Sc6Al2O (space group Fm-3m) by PET-OMat-S (machine-learned potential) → lowest optical phonon at the zone centre (negative if imaginary) 106.8 cm⁻¹
FeH3 (space group Pm-3m) by WC → bulk modulus 226 GPa
orthorhombic MgAgHg2Te4 (space group #40) by DFT-r2SCAN → bulk modulus 40 GPa
tetragonal Ca3HfCrO7 (space group #107) by DFT-r2SCAN → volume 12.7 Å³ per atom
monoclinic Cu4Zr2Te5S (space group #8), ε_biax = +1.5% in the (001) plane by evGW@r2SCAN → computed band gap 0.75 eV
trigonal BaSi2 (space group #164), ε_biax = +0.75% in the (11-20) plane by DFT-HSE06 → density of states within about 0.2 eV of the Fermi level 0.201 states/eV per atom, mean Fermi velocity 6.698 10⁵ m/s
L12 LuGa3, same cell size and shape as UGa3 by DFT-PBEsol → density of states within about 0.4 eV of the Fermi level 0.398 states/eV per atom, highest zone-centre vibration of the computed cell 182.0 cm⁻¹
BaAl2SnO6 (space group P4/mmm) by DFT-HSE06 (remark: doubtful) → computed band gap 0.53 eV
monoclinic Ba2SOCl2 (space group #5) by rSCAN → computed band gap 2.53 eV
cubic Mn3Ga (space group #225) by DFT (LDA) (remark: not the ground state; doubtful: it includes the strain energy of another functional's geometry) → formation energy 0.53 eV per atom
orthorhombic Cs2FeSe2 (space group #72) by DFT-r2SCAN → density 4.470 g/cm³, mean distance to the nearest neighbour 2.914 Å, lattice constant a 7.613 Å, lattice constant b 14.45 Å, lattice constant c 6.476 Å, mean distance from the Cs site to its 10 nearest neighbours 3.792 Å
rhombohedral CoNi3GeSi3 (space group #146), ε_biax = -3% in the (0001) plane by DFT-HSE06 → volume 10.9 Å³ per atom
orthorhombic CuO (space group #64), initial space group Cmce by TPSS → density of states within about 0.2 eV of the Fermi level 0.751 states/eV per atom
TiPdGe (space group Pnma), at 20 GPa by DFT (LDA) → computed band gap 0.00 eV
orthorhombic ordered MgSe0.125Te0.875 (space group #42), ε_biax = -1.5% in the (100) plane by DFT-r2SCAN → hole mass (harmonic mean over directions) 0.508 m_e, energy relative to the unstrained cell 2.989 meV/atom, mean in-plane stress, positive in tension -0.967 GPa
monoclinic NiCu6 (space group #12), uniaxial [010] strain of +0.75% by DFT-r2SCAN → lattice constant a 8.340 Å, lattice constant b 2.536 Å, lattice constant c 7.499 Å, density 9.253 g/cm³, mean distance to the nearest neighbour 2.496 Å, shortest distance from Ni to its first shell of neighbours 2.491 Å
cubic Ta6NiPt (space group #200) by MS-PBEl → density of states within about 0.2 eV of the Fermi level 0.983 states/eV per atom
tetragonal MgGeO3 (space group #99) by r2SCAN+D3(BJ) (remark: doubtful) → hole mass (harmonic mean over directions) 1.207 m_e
orthorhombic MgV2O5 (space group #63), uniaxial [001] strain of +1.2% by PET-OMat-S (machine-learned potential) → energy relative to the unstrained cell 0.500 meV/atom, uniaxial stress, positive in tension 1.058 GPa
monoclinic Cu8AgAu (space group #10) by r2SCAN+SOC → volume 12.9 Å³ per atom
tetragonal Rb2LiAuH6 (space group #139) by PET-MAD-S 1.6 (machine-learned potential) → shear modulus (Hill average) 13.61 GPa, Young's modulus (Hill average) 31.79 GPa, elastic constant C11 32.83 GPa, elastic constant C12 5.71 GPa, elastic constant C13 8.83 GPa, elastic constant C33 31.22 GPa
Mn4FeNi3 (space group Pmmm), +1% uniaxial strain along [010] by DFT-PBEsol → volume 11.6 Å³ per atom
monoclinic ordered Hf0.5Zr0.5N (space group #12), ε_biax = -1% in the (001) plane by DFT-r2SCAN → density of states within about 0.4 eV of the Fermi level 0.299 states/eV per atom, energy relative to the unstrained cell 3.988 meV/atom, mean in-plane stress, positive in tension -5.272 GPa
cubic SnTe (space group #221), at a pressure of 2 GPa by HSEsol → volume 26.5 Å³ per atom [measured: SnTe (Fm-3m) at ambient pressure: volume 31.45 Å³/atom (diffraction)]